Ba2YNbO6 [Fm-3m] by DFT-PBEsol -> theoretical direct band gap 3.05 eV; vs experiment: band gap 3.8 eV (powder, diffuse reflectance)
Nb3Ag [C2/m], (001) surface by the study of adsorption in HSE06 (starting from r2SCAN's structures) -> ΔE_O* (HSE06) 2.32 eV
Hf9N10H2 [P-1] by DFT (r2SCAN) -> V/N 11 A^3/atom
NiAg₂₇Al₄ [No. 221] by DFT (r2SCAN) -> crystal density 9.53 g cm⁻³, energy relative to competing phases 85 meV/atom, cohesive energy of the solid 3.01 eV per atom, Fermi-level density of states 0.32 per eV per atom
ScW₂Mo [No. 156] by DFT (r2SCAN) -> bulk modulus B_0 203 GPa
Pt₂BiSb [No. 187] by rev-vdW-DF2 -> V/N 22 A^3/atom
AlSi₃AsSe₆ [No. 160], (10-14)-oriented surface by r2SCAN+rVV10 -> E_surf 0.4 J/m2
CuAl₃P₂Se₂ [No. 115] by DFT (r2SCAN) -> bulk modulus B_0 81 GPa
Hf₅N₄Te₄ [No. 10], (201)-oriented surface by DFT-PBEsol (remark: perhaps lowered by a distortion) -> E_surf 0.6 J/m2
Zr₂BeAl₃ [No. 166] by DFT (r2SCAN) -> mean E_vac for a set of vacancies 2.33 eV
Cu₂(SeO₂)(SeO₄)₂ [No. 1], (011)-oriented surface by r2SCAN+U+rVV10 -> E_surf 0.4 J/m2
Ti4SiB6 [P-6m2] by DFT (r2SCAN) -> bulk modulus B_0 223 GPa